Simulation summary

Compound; Symmetry; Theory; Result; lab value
Tl2In3GaI6; No. 12; r²SCAN+rVV10; "electrons per atom (filled shells, Ga 4s) 2.0; band centre from the valence band top (filled shells, Ga 4s) -4.07 eV; electrons per atom (filled shells, Ga 4p) 1.0; electrons per atom (filled shells, I 5p) 5.2; band centre from the valence band top (filled shells, I 5p) -2.57 eV"; -
SmPd2Si; No. 62; r²SCAN; resistivity times mean free path along worst axis 55.4 ×10⁻¹⁶ Ω m²; -
NaLuSe2; No. 166; r²SCAN+rVV10; "mean Bader basin volume (Na) 9.4 Å³; mean Bader basin volume (Lu) 14.4 Å³; mean Bader basin volume (Se) 36.3 Å³"; -
La2CoC4; No. 72; r²SCAN; "nearest neighbours (C–C) 1.34 Å; nearest neighbours (Co–C) 1.98 Å; nearest neighbours (La–C) 2.59 Å"; -
ordered CaMg1.5Zn0.5; No. 166; r²SCAN; "interband ε2 (0.5 eV) 62; interband ε2 (0.75 eV) 48; interband ε2 (1 eV) 38; interband ε2 (1.25 eV) 22; interband ε2 (1.5 eV) 17; interband ε2 (2 eV) 5.3"; -
KCu3O(SO4)2Cl; No. 62; r²SCAN+U; "electrons per atom (filled shells, Cl 3p) 5.6; band centre from the valence band top (filled shells, Cl 3p) -1.91 eV; electrons per atom (filled shells, O 2p) 5.0; band centre from the valence band top (filled shells, O 2p) -3.35 eV"; -
BaCu2Se2; No. 139; HSE06; "calculated least direct gap 1.22 eV; calculated band gap with spin-orbit coupling 1.16 eV"; BaCu2Se2 (Pnma): band gap 1.63 eV (diffuse reflectance)
Sr3CeTi4O12; No. 6; r²SCAN+U; "nearest neighbours (Ti–O) 1.96 Å; nearest neighbours (Ce–O) 2.47 Å; nearest neighbours (Sr–O) 2.57 Å"; -
La3Au9Ga2; No. 71; r²SCAN; "interband ε2 (3 eV) 8.7; interband ε2 (5 eV) 7.1"; -
ordered Ba0.6Sr0.4Cl2; No. 166; r²SCAN+SOC; r2SCAN gap with the coupling 5.89 eV; -
CaScHfIr2; No. 119; r²SCAN; "interband ε2 (0.5 eV) 37; interband ε2 (0.75 eV) 28; interband ε2 (1 eV) 16; interband ε2 (1.25 eV) 15; interband ε2 (1.5 eV) 16; interband ε2 (2 eV) 18"; -
K2UTaO6; No. 225; r²SCAN+U; bulk modulus 173 GPa; -
C26H22Cu3N8O10; No. 2; r²SCAN+rVV10; "energy above hull 229 meV/atom; cohesive energy 5.08 eV/atom; density 2.00 g/cm³"; -
KGdTe4; No. 125; r²SCAN+rVV10 shifted to the HSE06 gap; "calculated onset above band gap 0.97 eV; onset of direct absorption at 10 per μm 1.87 eV; direct absorption at 589 nm 19 per μm; efficiency of an ideal solar cell 0.5 μm thick by direct absorption 11.1 %"; -
ordered Sr0.5Ca1.5Ga; No. 26; r²SCAN; "unscreened plasma energy of free electrons 1.70 eV; least unscreened plasma energy over polarisations 1.18 eV; lowest plasmon 10.66 eV; plasmonic quality −ε1/ε2 at 633 nm 0.18; sunlight absorbed by an opaque piece 46 %; daylight through a 10 nm film 30 %"; -
Rh2Sn3; No. 194; r²SCAN; "permittivity at 633 nm (ε1) 2.2; permittivity at 633 nm (ε2) 14"; -